- WGe(001) surface (space group P2<sub>1</sub>3), slab thickness = 10.0 Å: DFT (PBE) surface energy γ 1.69 J m⁻²
- InGaS3 (space group R3c), neutral Ga vacancy, 40-atom cell: r2SCAN meta-GGA (remark: doubtful) theoretical largest eigenvalue gap in the neighborhood of the Fermi level 1.033 eV [lab value: undoped InGaS3 (P61): band gap = 2.73 eV (imaging spectroscopic ellipsometry)]
- CdZn3S2Se2 (space group P3m1), (11-20) surface, 6.0 Å film: DFT (PBE) surface energy γ 0.28 J m⁻²
- PbCdSeTe (space group R3m): PET-OMat-S (machine-learned potential) elastic tensor component C<sub>44</sub> 15.39 GPa, Poisson's ratio (Voigt–Reuss–Hill average) 0.349, longitudinal wave velocity of the polycrystalline aggregate 2.970 km s⁻¹, speed of sound (shear waves, polycrystal) 1.432 km s⁻¹, θ<sub>D</sub>^el 155.4 K
- Mo<sub>2</sub>SSe<sub>3</sub> (space group P3m1), iodine-on-sulfur substitution (IS) (site 2 of 2), substitution level 1/6: DFT-LDA (remark: doubtful: it includes the strain energy of another functional's geometry) substitution energy 1.60 eV
- BeTiNi<sub>2</sub> (space group P4/mmm), neutral nickel-on-titanium antisite (NiTi), 32-atom host supercell: DFT (PBEsol) mean radial displacement of the defect's first coordination shell (positive outward) -0.061 Å, maximum host-atom displacement 0.120 Å
- PdCrO<sub>2</sub> (space group C2/m): HSE06 hybrid DFT largest single-site spin moment (m<sub>max</sub>) 2.344 Bohr magnetons [lab value: PdCrO2 (delafossite, R-3m): ordered moment = 2.2 μB (single crystal, for Cr, 2 K, single-crystal neutron diffraction)]
- hexagonal GdCl<sub>3</sub>(0001) surface, slab thickness = 8.1 Å: DFT-LDA magnetization M 1.75 μ_B/atom
- WO<sub>3</sub> (space group P4/nmm): SevenNet-0 (machine-learned potential) mean atomic volume 14.5 Å^3/atom [lab value: volume = 13.83 Å³/atom (diffraction)]
- O3-CoLiO2: r2SCAN meta-GGA length of lattice vector a 2.809 Å, lattice constant c 13.95 Å [lab value: a = 2.813, c = 14.042 Å (powder, hydrothermal, 200 C, 150 nm platelets, XRD)]
- MgCdS<sub>2</sub>(11-20) surface (space group P3m1), slab thickness = 8.1 Å: r²SCAN+D4 surface energy γ 0.61 J m⁻²
- diamond cubic Si (space group Fd-3m): PET-MAD-S 1.6 (machine-learned potential) mean atomic volume 20.2 Å^3/atom [lab value: volume = 20.02 Å³/atom (diffraction)]
- Ge<sub>2</sub>Si(100) surface (space group C2/m), d<sub>slab</sub> = 18.0 Å, hydrogen termination: HSE06@PBE CBM depth below vacuum 3.38 eV
- HfWO<sub>4</sub>(001) surface (space group P2<sub>1</sub>/c), slab thickness = 10.2 Å: DFT (PBE) (remark: doubtful: the gap is so narrow that the bands may be crossed or inverted) theoretical band gap 0.14 eV
- SnGeS3 (space group P21/c), sheet, 2 layers: DFT (PBEsol) theoretical band gap 1.47 eV [lab value: bulk SnGeS3 (P21/c): band gap = 2.23 eV]
- InGaS2 (space group P3m1), sheet, 2 layers: PBE+D3(BJ) ionisation energy 6.23 eV
- HfSSe (space group P2/m), sheet, 2 layers: rev-vdW-DF2 theoretical direct band gap 0.631 eV
- YNbO<sub>4</sub> (space group P2/c): DFT (PBE) hole effective mass (harmonic mean over directions) 1.744 m0
- L12 LaPd<sub>3</sub>: rev-vdW-DF2 (remark: doubtful) DOS near E<sub>F</sub> (about ±0.2 eV) 0.236 states/eV per atom
- MnCoSb<sub>6</sub> (space group C2/m), neutral missing manganese atom (VMn), 32-atom cell, chemical potentials of the pure elements: DFT (PBEsol) defect formation energy 1.13 eV
- Hg<sub>6</sub>SeTe<sub>5</sub> (space group Cm): DFT (PBEsol) minimum atomic pair distance r<sub>min</sub> 2.681 Å
- Pt2Mo-type MoNi<sub>2</sub>(110) surface (space group Immm), slab thickness = 4.2 Å: DFT (PBEsol) DOS near E<sub>F</sub> (about ±0.2 eV) 0.984 states/eV per atom
- Ga3AlO6 (space group Cm): r2SCAN meta-GGA mean atomic volume 10.2 Å^3/atom
- ThBi2 (space group P4/nmm), (100) surface, 6.8 Å film: r2SCAN meta-GGA surface energy γ 0.96 J m⁻²
- beta-Ge<sub>3</sub>N<sub>4</sub> (space group P6<sub>3</sub>/m), neutral nitrogen self-interstitial (N<sub>i</sub>), 42-atom host supercell: DFT (PBEsol) net magnetic moment of the simulation cell (spin only) 1 Bohr magnetons, largest single-site spin moment (m<sub>max</sub>) 0.379 Bohr magnetons
- WMoS<sub>3</sub>Se, atomically thin sheet: HSE06 hybrid DFT (remark: doubtful) ionisation energy 6.26 eV
- TlAsCl<sub>4</sub> (space group Cmmm): DFT (PBEsol) mean atomic volume 29.5 Å^3/atom
- ZnNi2O4 (space group Fd-3m): DFT-LDA mass density 6.240 g/cm3, mean distance to the closest neighbouring atom 1.918 Å, length of lattice vector a 8.069 Å, mean nearest-neighbour (NN) distance of zinc for a coordination number of 4 1.935 Å
- Li<sub>2</sub>AuGa (space group F-43m), neutral lithium-on-gallium antisite (LiGa), 32-atom cell, chemical potentials of the pure elements: DFT-LDA (remark: doubtful: it includes the strain energy of another functional's geometry) defect formation energy 0.62 eV
- CuI (space group P4/nmm), sheet, 5 layers: GLLB-SC theoretical direct band gap 3.296 eV [lab value: bulk CuI (γ, zincblende, F-43m): band gap = 3.12 eV (direct)]
- PdRuIrNiSi8 (space group P2/m): r2SCAN meta-GGA mean atomic volume 14.7 Å^3/atom
- InP, (110) slab, ≈12 Å thick, P → Sb substitution at the outermost P sites: HSE06@PBE CBM depth below vacuum 3.61 eV